At the PET-OMat-S (machine-learned potential) level, WCuNi2 [I-4m2, No. 119] shows a mean atomic volume of 12.2 Å³/atom. According to vdW-DF2, TiAl3-type Pd3In has a mean atomic volume of 18.2 Å³/atom. At the PET-OMat-S (machine-learned potential) level, FeIr3 [P4/mmm, No. 123] (+1.5% biaxial strain in the (001) plane) shows a mean atomic volume of 14.1 Å³/atom. At the MACE-MPA-0 (machine-learned potential) level, Cu2CaSnSSe3 [Cm, No. 8] shows a mean atomic volume of 25.4 Å³/atom. At the PBEsol level, Pt5Au [P4/mmm, No. 123] shows a mean atomic volume of 15.3 Å³/atom. According to BEEF-vdW, Ca2SeF2 [Fmmm, No. 69] has a mean atomic volume of 18.5 Å³/atom. According to r²SCAN-L, BaZnBiH [P3m1, No. 156] has a mean atomic volume of 24.7 Å³/atom. Experimentally, unstrained CdGeP2 (I-42d) has a volume of 22.15 Å³/atom (diffraction). According to SCAN+rVV10, chalcopyrite CdGeP2 [I-42d] (-1% biaxial strain in the (001) plane) has a mean atomic volume of 22.0 Å³/atom. At the rVV10 level, LaHCl2 [R3m, No. 160] shows a mean atomic volume of 22.8 Å³/atom. According to HSE03, NbAu5 [Cmmm, No. 65] has a mean atomic volume of 17.6 Å³/atom. Experimentally, unstrained WSi2 (I4/mmm) has a volume of 13.48 Å³/atom (diffraction). According to r²SCAN, hexagonal WSi2 [P6222] (+1% uniaxial strain along [1-100]) has a mean atomic volume of 13.4 Å³/atom. At the r²SCAN level, Nb3WO8 [Pm-3m, No. 221] (+2.4% uniaxial strain along [111]) shows a mean atomic volume of 10.2 Å³/atom. At the SCAN+rVV10 level, TiSn2Se6 [C2/m, No. 12] shows a mean atomic volume of 25.3 Å³/atom. Experiment gives K2OsO2Cl4 (I4/mmm) a volume of 23.76 Å³/atom (diffraction). According to MACE-MPA-0+D3(BJ) (machine-learned potential), K2OsO2Cl4 [I4/mmm, No. 139] has a mean atomic volume of 25.0 Å³/atom. According to vdW-DF-C09, NiO2F [C2221, No. 20] has a mean atomic volume of 9.2 Å³/atom. At the LDA level, Ru4AlGe3 [Im-3m, No. 229] shows a mean atomic volume of 13.1 Å³/atom. At the r²SCAN level, TaWIr6 [P4/mmm, No. 123] shows a mean atomic volume of 14.7 Å³/atom. According to PET-MAD-S 1.6 (machine-learned potential), Zr4Ti4SiGe3 [I4mm, No. 107] has a mean atomic volume of 18.2 Å³/atom. At the PET-OMAD-S (machine-learned potential) level, Sc4C2SSe [P-6m2, No. 187] shows a mean atomic volume of 15.4 Å³/atom. According to r²SCAN, MgCd2Se3 [Cmc21] (-2% biaxial strain in the (001) plane) has a mean atomic volume of 27.3 Å³/atom. According to PBEsol, Ti4ZnCoN2 [Amm2, No. 38] has a mean atomic volume of 11.7 Å³/atom. At the r²SCAN level, CsHSe [P21/m, No. 11] shows a mean atomic volume of 34.3 Å³/atom. At the mBEEF level, LiScSSe [P3m1, No. 156] shows a mean atomic volume of 20.9 Å³/atom. According to r²SCAN, SnGe [P-3m1, No. 164] has a mean atomic volume of 29.0 Å³/atom. According to r²SCAN+rVV10, Hf3V2In [Cmmm, No. 65] has a mean atomic volume of 19.4 Å³/atom. According to MACE-MPA-0 (machine-learned potential), Zn2SSe [I-42d, No. 122] has a mean atomic volume of 21.9 Å³/atom. At the HSE06 level, Cd3HgTe4 [P-43m, No. 215] shows a mean atomic volume of 35.4 Å³/atom. According to optB88-vdW, Mg2HfO4 [C2/m] has a mean atomic volume of 12.9 Å³/atom. According to r²SCAN, B4P3Sb [Amm2, No. 38] has a mean atomic volume of 13.2 Å³/atom. At the vdW-DF3-opt2 level, SnMoS2Se2 [P-6m2] shows a mean atomic volume of 21.3 Å³/atom. According to HISS+SOC, Mg6CuAg [I4/mmm, No. 139] has a mean atomic volume of 19.9 Å³/atom. According to rSCAN, NiGaSn [F-43m, No. 216] has a mean atomic volume of 17.2 Å³/atom.